First-principles data

Hf2CSi [P63/mmc], (11-20) surface, 4.9 Å film / r2SCAN meta-GGA / γ_surf 2.4 J m-2
ZrFeSb [P63mc] / PET-OMat-S (machine-learned potential) / average volume per atom 19 Å3/atom
Al3IrTa2 [P63/mmc] / PET-OMat-S (machine-learned potential) / average volume per atom 15 Å3/atom
strontium stannate (SrSnO3) [Cmcm] / HISS / calculated E_gap 5.2 eV [lab value: SrSnO3 (Pnma): band gap 4.1 eV]
CdHgS3Zn [P21] / r²SCAN+D3(BJ) / formation energy from the elements -0.7 eV/atom
V2CrGaO6 [R3], neutral V vacancy (site 2 of 2), 40-atom cell, from the pure elements / r²SCAN+rVV10 (remark: doubtful: it includes the strain energy of another functional's geometry) / ΔEf 4.0 eV
BCo6Hf2(111) surface [Fm-3m], 12.9 Å film / r2SCAN meta-GGA / γ_surf 2.6 J m-2
TaNi5 [F-43m], neutral Ni vacancy (16-fold site), 24-atom cell, Ni-rich / DFT-LDA (remark: doubtful: it includes the strain energy of another functional's geometry) / ΔEf 2.2 eV
ZrSe2Br2 [P-1] / HSE06+D3 / average volume per atom 29 Å3/atom
Mg4In2N [I41/amd] / DFT (PBEsol) / D(E) averaged from about 0.4 eV below to about 0.4 eV above EF 0.184 states/eV per atom / Voigt–Reuss–Hill shear modulus 45.06 GPa / polycrystalline Young's modulus (Hill) 109.3 GPa / elastic stiffness coefficient c11 110.8 GPa / elastic stiffness coefficient c12 45.76 GPa / elastic stiffness coefficient c13 38.71 GPa
CuRh5(110) surface [P4/mmm], 7.6 Å film / r2SCAN meta-GGA / WF 5.0 eV
ordered ZnS0.6Te0.4 [R3m], P dopant on a S site (P_S) (site 3 of 3), 1 in 12 / r2SCAN meta-GGA (remark: doubtful: the moment doesn't fit the electron count, so bands are partly filled on this k-mesh) / net spin magnetization integrated over the cell 0.555 μB / max. atomic spin moment ms 0.056 μB